DFT-HSE06 run on Au3Cu2 [R-3m], on the lattice of Pt3Cu2 finished: density of states within about 0.2 eV of the Fermi level = 0.225 states/eV per atom
PET-OMat-S (machine-learned potential) run on In3ScO6 [R-3] finished: volume = 13.3 Å³/atom
DFT-r2SCAN run on BaTlO3 [Pm-3m] finished: volume = 15.8 Å³/atom
EAM (force field) run on MoAu5 [P-62m], +1% biaxial strain in the (0001) plane finished: volume = 17.3 Å³/atom
rMGGAC run on Li2MgSiS4 [I-4], +2% biaxial strain in the (001) plane finished: calculated band gap = 4.25 eV
DFT-r2SCAN run on Lu4PdPtN4 [Cmmm] finished: volume = 14.1 Å³/atom
DFT-HSE06 run on Y2Co4SiGe [Amm2], no spin finished: calculated band gap = 0.00 eV
rVV10 run on TiB [Pnma], -1.2% biaxial strain in the (010) plane finished: volume = 10.5 Å³/atom; vs observed: unstrained TiB (Pnma): volume 10.67 Å³/atom (diffraction)
SOGGA run on Mg4La2NdPd4 [Immm] (remark: doubtful: it includes the strain energy of another functional's geometry) finished: energy of formation = -0.54 eV/atom
DFT-HSE06 run on Mg3Lu4Al [P4/mmm], -1.2% biaxial strain in the (001) plane finished: density of states within about 0.2 eV of the Fermi level = 0.563 states/eV per atom, energy relative to the unstrained cell = 1.868 meV/atom, mean in-plane stress, positive in tension = -0.689 GPa
PET-OMat-S (machine-learned potential) run on Ta5Mn4Fe [P4/mmm] finished: bulk modulus = 224 GPa
DFT-PBEsol run on Bi2AlS4Cl [C2/m] finished: transverse speed of sound in a polycrystal = 1.721 km/s, elastic Debye temperature = 202.2 K